According to DFT-r2SCAN, Sc3NbH8 (I4/mmm) has a ΔEf of -0.65 eV per atom.

At the DFT-r2SCAN level, Al1 O4 Ta1 (No. 13) (temperature: 300, grain: 20) shows a lattice thermal conductivity anisotropy ratio κ_max/κ_min at 300 K (BTE, r2SCAN) of 1.71, a proportion of κL due to wave-like phonon tunnelling at 300 K (Boltzmann equation, r2SCAN) of 4 % and a four-phonon (4ph) share of scattering among the phonons responsible for heat transport at 300 K from the Peierls–Boltzmann equation in r2SCAN of 3 %.

At the DFT-r2SCAN level, Na3AlF6 (P21/c) shows an ε(0) of 6.1. Experiment gives Na3AlF6 (P21/c) a static permittivity of 6 (bulk value).

At the r²SCAN+rVV10 level, La1 Sb2 Zn1 (No. 129) shows a largest principal value of the plasma frequency tensor of 5.43 eV and a difference between the maximum and minimum plasma frequencies of 3.74 eV.

At the DFT-r2SCAN level, Ba6HgSn3Ta2O18 (I4/m) shows a volume of 14.6 Å^3/atom.

At the DFT-r2SCAN level, YPd2Be2 (I4/mmm) shows a ΔEf of -0.60 eV per atom.

At the DFT-r2SCAN level, Ca1 H4 O2 Y2 (No. 12) shows a density of 3.65 g/cm³ and a cohesive energy per atom of 4.67 eV per atom.

According to r²SCAN+rVV10, As12 P2 Sr3 (No. 14) has a density of 4.66 g/cm³ and a cohesive energy per atom of 3.42 eV per atom.

At the r²SCAN, averaged at 300 K level, Cu1 Na1 Sn4 Te5 (No. 82) shows an average hole effective mass of 0.18 mₑ.

According to DFT-r2SCAN, Mg1 Mo1 Pt1 (No. 216) has a ΔEf of -0.02 eV per atom.

According to DFT-HSE06, As2 Ca1 Mn1 Zn1 (No. 156) has a theoretical electronic band gap of 1.27 eV.

At the DFT-PBEsol level, K1 Nb1 O3 (No. 62) shows a ΔEf of -2.60 eV per atom. In experiments on K1 Nb1 O3 (orthorhombic perovskite, Amm2), the formation enthalpy is -1336 kJ/mol (powder, 298 K, oxide melt solution calorimetry with thermochemical cycle).

According to DFT-r2SCAN, Ni3 Pt3 Sc1 V1 (No. 194) has a density of 13.08 g/cm³, a cohesive energy per atom of 5.52 eV per atom and an electronic density of states at the Fermi level N(EF) of 0.65 per eV per atom.

At the r²SCAN+rVV10 level, Ca1 S4 Sc2 (No. 63) shows a theoretical smallest direct band-gap energy Eg,dir of 1.57 eV.

According to DFT-r2SCAN, Bi2 Rb1 S4 Tl1 (No. 166) has a ΔEf of -0.70 eV per atom.

According to DFT-HSE06, K2 O2 (No. 64) has a theoretical smallest direct band-gap energy Eg,dir of 4.08 eV, a density of 2.39 g/cm³ and an E_compound − E_competing phases of -120 meV atom⁻¹. Experimentally, it has a density of 2.4 g/cm³.